First-principles data

Q: What does DFT-PBEsol give for Ga2CuIn (P4/mmm, no. 123)?
A: The B_0 is 68 GPa.

Q: What does DFT-r2SCAN give for 8H-zinc monosulfide (under biaxial strain of -1.2% in the (0001) plane)?
A: The lattice parameter a is 3.763 Å, the c-axis lattice parameter is 25.08 Å, the mass density is 4.208 g/cm^3, the mean NN distance is 2.318 Å, the minimum first-shell coordination distance d_min of Zn is 2.318 Å and the maximum distance from Zn to its first-shell neighbors is 2.330 Å.
As measured, unstrained ZnS (8H, P63mc) has a = 3.82, c = 24.96 Å. As measured, unstrained ZnS (phase not stated) has a density of 4.1 g/cm³ (Ag-activated, small amount).

Q: What does DFT-r2SCAN give for Cs4NiO3 (P-1)?
A: The calculated gap between occupied and unoccupied bands at the sampled k-points (may overestimate the band gap, reported as 0 below 0.1 eV) is 0.94 eV.

Q: What does DFT (LDA) give for CdI2-type stannic selenide (remark: without LO-TO splitting)?
A: The top zone-centre optical mode is 242 cm^-1.

Q: What does DFT-PBEsol give for niobium monophosphide (I41md, no. 109) ([110] axis strained uniaxially by -3%) (remark: without LO-TO splitting)?
A: The top zone-centre optical mode is 406 cm^-1.
When unstrained NbP (I41md) is measured, the highest zone-centre phonon is 391 cm⁻¹ (single crystal, Raman at room temperature).

Task: estimate the DFT-HSE06 result for an isolated sheet of VSSe (remark: doubtful: the run may have ended in a false, metastable or unconverged electronic or spin state).
Answer: net spin moment 0.36 μB per atom

Task: estimate the DFT-PBE result for Fe2Co2PtAu3 (P4mm) (on the lattice of Fe2Co2PtNi3).
Answer: net spin moment 1.11 μB per atom

Q: What does RPBE+D3 give for ordered Ga1.5Al0.5O3 (Cm, no. 8)?
A: The calculated electronic band gap is 2.53 eV.
In experiments on Ga1.5Al0.5O3 (alloy, monoclinic beta, C2/m), the band gap is 5.15 eV (film, XPS energy loss onset).

Task: estimate the DFT-PBEsol result for Y2Ga2AlN5 (R-3m, no. 166).
Answer: directional harmonic mean hole mass ⟨1/m_h*⟩⁻¹ 0.458 m₀

Q: What does DFT-r2SCAN give for Ni3Sn2In2 (C2/m, no. 12)?
A: The atomic volume is 17.8 Å³/atom.

Q: What does AM05 give for a sheet of SrZrTe6 (+0.75% biaxial strain in its plane) (remark: doubtful)?
A: The electron work function is 4.50 eV.

Task: estimate the DFT-PBE result for Na4TeO5 (P-1, no. 2) (remark: doubtful).
Answer: directional harmonic mean hole mass ⟨1/m_h*⟩⁻¹ 7.967 m₀

Task: estimate the DFT-r2SCAN result for In6AlAs7 (Cm, no. 8).
Answer: minimum first-shell coordination distance d_min of In 2.629 Å and maximum distance from In to its first-shell neighbors 2.656 Å

Q: What does DFT (LDA) give for Pb4SnS5 (Immm, no. 71) ([100]–[001] shear strain: +2.25%)?
A: The calculated electronic band gap is 0.00 eV.
When unstrained Pb0.8Sn0.2S (alloy, Pnma) is measured, the band gap is 1.22 eV (295 K, diffuse reflectance).

Q: What does GW (G0W0@PBE) give for ordered Hf0.5Zr0.5O2 (P-4m2, no. 115) (under biaxial strain of -1.5% in the (100) plane)?
A: The calculated electronic band gap is 5.80 eV.

Task: estimate the DFT (LDA) result for an isolated sheet of zirconium nitride bromide (biaxial in-plane strain ε = +1%).
Answer: electron affinity χ 4.96 eV